DFT (r2SCAN) gives monoclinic ordered BeZn2Te0.5Se2.5 (Cm) a formation energy of -0.75 eV/atom. DFT (PBEsol) predicts that the Al_Ga defect (site 2 of 2) in rhombohedral Ga2In5P7 (R3m) (1 out of 6) (remark: doubtful: it relaxed to a cell whose proportions differ from the given one's by over 8%) has a computed widest gap near the Fermi level of 0.619 eV and a computed gap between filled and empty levels of 0.619 eV. HISS gives the Ni_Pt defect (4-fold site) in orthorhombic Ba2CuGe4Pt3 (C222) (1 out of 9) a density of states within about 0.4 eV of the Fermi level of 0.363 states/eV per atom. optPBE-vdW gives the As_O defect (site 1 of 2) in hexagonal BaO3Ti (1 out of 18) (remark: doubtful) a net spin moment of the cell of 0.270 μB and a largest spin moment on one atom of 0.082 μB. rVV10 predicts that the Cl_S defect (site 2 of 4) in orthorhombic NbS8V2W (Imm2) (1 out of 16) has a substitution energy of -0.56 eV. DFT (PBEsol) gives a tetragonal Ga4GeSb2Te(100) slab (I-42m) (t_film = 12.1 Å) an electron affinity of 3.96 eV. PET-MAD-S 1.6 (machine-learned potential) predicts that In substituting for Ag in SrMg4AgZn2 (R-3m) (1 in 4) has a substitution energy of 0.13 eV. DFT (r2SCAN) predicts that the (100) surface of Cs2GeF2Cl4 (I4/mmm) (14.0 Å film) has an electron affinity of 3.40 eV. PBEsol+D3(BJ) gives the Al_Sn defect in cubic La4Sn3 (I-43d) (1 out of 12) (remark: doubtful: it includes the strain energy of another functional's geometry) a substitution energy of 1.86 eV. HISS gives a monoclinic ordered Mg0.25Zn0.75S(010) slab (Cm) (t_film = 3.8 Å) a computed smallest direct gap of 4.779 eV. Experimentally, Mg0.25Zn0.75S (alloy, P63mc) has a band gap of 3.95 eV (film, 300 K, optical transmission). SevenNet-l3i5 (machine-learned potential) gives the neutral Va_Mg defect (site 2 of 3) in trigonal Mg5O6Zn (P-3m1) (48-atom supercell, referenced to the pure elements) a formation energy of 7.33 eV. DFT (PBEsol) predicts that the B_C defect in monoclinic CTaTi3 (C2/m) (1 out of 6) has a substitution energy of 1.29 eV. MACE-MPA-0 (machine-learned potential) predicts that tetragonal NiRu4Zr5 (P4/mmm) has a volume of 17.5 Å³/atom. rSCAN predicts that the (0001) surface of hcp Hf (P63/mmc) (12.5 Å film) has a density of states within about 0.2 eV of the Fermi level of 1.082 states/eV per atom. hybrid DFT (HSE06) gives the neutral Va_In defect in rhombohedral HInK (R-3m) (24-atom supercell, referenced to the pure elements) (remark: doubtful: it includes the strain energy of another functional's geometry) a formation energy of 1.84 eV. DFT (PBEsol) predicts that orthorhombic ordered PdPtSi0.5Ge0.5 (Imma) has a mean distance from Si to its 9 nearest neighbours of 2.596 Å. PBEsol+SOC gives the Gd_Y defect in scheelite-type O4VY (I4_1/a) (1 out of 4) a net spin moment of the cell of 6.954 μB, a largest spin moment on one atom of 6.742 μB and a largest orbital moment on one atom, in size of 0.014 μB. BEEF-vdW predicts that orthorhombic GaIrLaY (Amm2) has a density of states within about 0.2 eV of the Fermi level of 0.837 states/eV per atom and a mean Fermi velocity of 3.103 10⁵ m/s. hybrid DFT (HSE06) gives a trigonal ordered Sn0.25Si0.25Ge0.5(10-10) slab (P-3m1) (film thickness: 7.1 Å, termination: H) a computed band gap of 1.24 eV. DFT (r2SCAN) gives the (100) surface of FePd3Cu (Cmcm) (7.8 Å film) (remark: doubtful) a density of states within about 0.2 eV of the Fermi level of 0.556 states/eV per atom and a spin polarisation near the Fermi level of -43.25 %. DFT (r2SCAN) gives Cs2Ba3Cu2Sb2S10 (P-1) a lattice constant a of 7.476 Å, a lattice constant b of 8.965 Å and a lattice constant c of 9.419 Å. DFT (r2SCAN) predicts that an orthorhombic NTi2Zn(001) slab (Cmcm) (t_film = 6.2 Å) has a surface energy of 1.80 J/m2. DFT (PBEsol) gives monoclinic Cu4S6SnZr (Cm) (remark: doubtful: it relaxed to a cell whose proportions differ from the given one's by over 8%) a formation energy of -0.59 eV/atom. evGW0@r2SCAN gives the Nb_Ta defect in cubic S4TaTl3 (I-43m) (1 out of 4) a computed widest gap near the Fermi level of 3.540 eV and a computed gap between filled and empty levels of 3.540 eV. As measured, undoped S4TaTl3 (I-43m) has an optical gap of 2.6 eV (optical transmittance edge).